DFT results

## magnesium zinc oxide Mg₃ZnO₄ (Cmmm), (001) in-plane biaxial strain of -3%
DFT (PBEsol) results
longest Mg bond length in the first coordination shell: 2.102 Å
out-of-plane strain normal to (001): 1.812 %

## titanium orthosilicate (TiSiO₄) (P6₃mc), at the lattice parameters of SnSiO₄
DFT-LDA results
remark: doubtful
directionally averaged hole effective mass (harmonic mean): 1.804 m₀

## Mo4Se5S3 (Cm), +0.5% uniaxial strain along [010]
LAK results
directionally averaged hole effective mass (harmonic mean): 0.834 m₀

## 1T-tin(IV) selenide
HSE06@PBE results
calculated energy band gap: 0.92 eV
expt.: band gap = 1.03 eV

## strontium lead titanium oxide SrPbTi₂O₆ (Pmm2), at the lattice parameters of BaPbTi₂O₆
PBEsol0 results
calculated E_g^dir: 4.250 eV

## indium scandium oxide In₃ScO₆ (R3), (0001) in-plane biaxial strain of -1.5%
DFT (PBEsol) results
calculated E_g^dir: 2.308 eV

## MnS (Cmc21)
DFT (PBE) results
maximum local spin moment: 4.458 Bohr magnetons
expt.: MnS (α, Fm-3m): ordered moment = 5 μB (for Mn, 4.2 K)

## sodium cadmium tin sulfide Na₂CdSnS₄ (I4̄2m)
DFT (PBEsol) results
m_e*: 0.25 m₀

## SnGe₄Si (Imm2)
DFT (PBE) results
volume per atom: 25.4 A^3/atom

## In4P3As (P-4m2)
AM05 results
frequency of the lowest Γ-point optical mode (negative values denote imaginary frequencies): 51.32 cm^-1

## hafnium titanate (HfTiO₄) (Pnc2)
DFT (PBEsol) results
remark: doubtful
m_e*: 2.37 m₀

## Ca3SiSe (Imma), -1% biaxial strain in the (001) plane
DFT (PBEsol) results
volume per atom: 29.6 A^3/atom

## tantalum molybdenum rhenium sulfide TaMo₂ReS₈ (Pmm2)
rev-vdW-DF2 results
directionally averaged hole effective mass (harmonic mean): 0.782 m₀

## rutile hafnium dioxide (P4₂/mnm)
DFT (PBEsol) results
remark: doubtful
energy difference ΔE with respect to the fluorite structure: -18.34 meV atom⁻¹

## gallium lutetium oxide Ga₃LuO₆ (R3)
SevenNet-l3i5 (machine-learned potential) results
elastic tensor component C44: 60.88 GPa
Poisson's ratio (Hill): 0.327
aggregate compressional wave velocity V_P: 5.944 km/s
shear sound speed (polycrystalline): 3.014 km/s
elastic-constant Debye temperature T_D: 453.5 K

## calcite-type aluminium orthoborate (R3̄c)
HSE06 hybrid DFT results
calculated energy band gap: 7.83 eV

## intermetallic Al₂AgCu (P6̄m2)
DFT (PBEsol) results
remark: without LO-TO splitting
highest Γ-point phonon frequency: 288 cm^-1

## AlBNAs (P-6m2)
r²SCAN0 results
remark: doubtful: the k-mesh, or the interpolation on it, may be too coarse
calculated energy band gap: 1.83 eV

## SiC (Imm2)
MEAM (force field) results
remark: doubtful: it relaxed to a cell whose proportions differ from the given one's by over 8%
volume per atom: 10.6 A^3/atom
expt.: SiC (24-layer polytype, R3m): volume = 10.37 Å³/atom (diffraction)

## cubic perovskite cesium lead tribromide
r2SCAN meta-GGA results
directionally averaged hole effective mass (harmonic mean): 0.175 m₀
expt.: CsPbBr3 (Pnma): hole mass = 0.26 m_e (angle-resolved photoelectron spectroscopy)

## intermetallic MnFe₅ (P2/m), (010) in-plane biaxial strain of +0.5%
DFT (PBEsol) results
density of states within about 0.2 eV of the Fermi energy: 1.040 states/eV per atom
spin polarization near the Fermi level: 45.94 %
maximum local spin moment: 2.225 Bohr magnetons
E(ε) − E(0): 0.692 meV atom⁻¹
mean in-plane normal stress in the tension-positive convention: 2.089 GPa

## GeTaCSn (Pmm2)
r2SCAN meta-GGA results
E_f: 0.54 eV/atom

## Ti2CrN3 (C2/c)
DFT (PBE) results
net magnetization: 0.32 Bohr magnetons per atom

## low quartz (silicon dioxide), (0001) in-plane biaxial strain of -1%
PET-OMAD-S (machine-learned potential) results
remark: without LO-TO splitting
highest Γ-point phonon frequency: 1123 cm^-1
expt.: unstrained SiO2 (P3221): highest zone-centre phonon = 1157 cm⁻¹ (1.5 K, infrared reflectivity fit)

## intermetallic Pd₃Ag₃Sn₂ (Pmm2)
DFT (PBEsol) results
density of states within about 0.2 eV of the Fermi energy: 0.385 states/eV per atom

## SiGe (Cm), +1.6% biaxial strain in the (010) plane, other dimensions held
DFT (PBE) results
frequency of the lowest Γ-point optical mode (negative values denote imaginary frequencies): 90.45 cm^-1

## Hf₂Si₂PI (P4mm)
DFT (PBE) results
calculated energy band gap: 0.00 eV

## lithium fluoride Li₂F (P3̄m1), ε_[112̄0] = +0.8%, uniaxial
PET-OMAD-S (machine-learned potential) results
volume per atom: 11.6 A^3/atom

## ScInN2 (P4/mmm)
DFT (PBE) results
remark: doubtful
m_e*: 0.33 m₀

## gallium aluminum nitride Ga₃AlN₄ (Cmmm)
DFT (PBE) results
m_e*: 0.23 m₀

## zirconium platinum sulfide ZrPtS₄, 2D sheet, +1% in-plane uniaxial strain perpendicular to the shortest lattice vector
DFT (PBE) results
IP: 6.15 eV

## AsInS₂Te (Imm2)
DFT (PBE) results
mass density: 4.019 g/cm^3
mean nearest-neighbor separation: 2.489 Å
lattice parameter a: 7.751 Å
cell length b: 8.387 Å
lattice parameter c: 9.697 Å
average nearest-neighbor distance at the 4-coordinate As site: 2.568 Å